Computed values

formula  space group  system  theory  remark  top optical phonon [cm⁻¹]  experiment
ilmenite LiNbO₃  -  -  DFT (PBEsol)  without LO-TO splitting  774  highest zone-centre phonon 738 cm⁻¹ (powder, Raman scattering)
Al₃As₂Sb  I4̄m2, no. 119  at 4 GPa  r2SCAN meta-GGA  without LO-TO splitting  394  -
RbK₂H₂F  I4/mmm, no. 139  +1.5% isotropic strain within the (001) plane  r2SCAN meta-GGA  without LO-TO splitting  771  -
Cd₃Ag  Cmmm, no. 65  -  HSE06 hybrid DFT  without LO-TO splitting  145  -
CdBe₂S₂Se  Imm2, no. 44  uniaxial strain ε = -1.6% along [100]  r2SCAN meta-GGA  without LO-TO splitting  561  -
Ge₂HfN₄  R3m, no. 160  -  r2SCAN meta-GGA  without LO-TO splitting  891  -
VWCuPt  Pmmm, no. 47  -  HSE06 hybrid DFT  without LO-TO splitting  242  -
NaSr2AcTe2Se2  P2/m  +2% uniaxial strain along [010]  DFT (PBEsol)  without LO-TO splitting  171  -
CoNi₃Fe₂  P2/m, no. 10  -  SevenNet-l3i5 (machine-learned potential)  without LO-TO splitting  279  -
Y5LaN6  C2/m  -  DFT (PBEsol)  without LO-TO splitting  547  -
Li₂SrI₄  C2/m, no. 12  constrained to the Li₂CaI₄ lattice  LC-ωPBE  without LO-TO splitting  340  -
zinc blende SrO  F4̄3m, no. 216  -  r2SCAN meta-GGA  without LO-TO splitting  325  SrO (Fm-3m): highest zone-centre phonon 224.2 cm⁻¹ (TO mode)